Simulation summary

BaYCuSe3 in P21/m, monoclinic | mBEEF | formation energy from the elements -1.7 eV atom⁻¹
ordered ZrSe1.5Te0.5 in Cm, monoclinic | LDA (remark: doubtful: it includes the strain energy of another functional's geometry) | formation energy from the elements -1.3 eV atom⁻¹
TiCoGa2 in Cmcm, orthorhombic | r2SCAN | formation energy from the elements -0.4 eV atom⁻¹
Zr4Ta2NiGe2 in Amm2 | PBEsol | formation energy from the elements -0.4 eV atom⁻¹
ordered In0.75Ga0.25Se in Pm, monoclinic, 2D form, 1 layer | SevenNet-0+D3(BJ) (machine-learned potential) | formation energy from the elements -0.4 eV atom⁻¹
PrCd2 in P6/mmm, hexagonal | r2SCAN (remark: doubtful: it relaxed to a cell whose proportions differ from the given one's by over 8%) | formation energy from the elements -0.5 eV atom⁻¹ [expt.: formation enthalpy = -138 kJ/mol, or -0.4768 eV/atom (powder, 298 K, solution calorimetry in liquid Sn)]
Sc3GeS2 in Immm, orthorhombic | PBEsol | formation energy from the elements -1.7 eV atom⁻¹
Ag6InSb in I4/mmm, tetragonal | r2SCAN+SOC (remark: doubtful: it includes the strain energy of another functional's geometry) | formation energy from the elements 0.0 eV atom⁻¹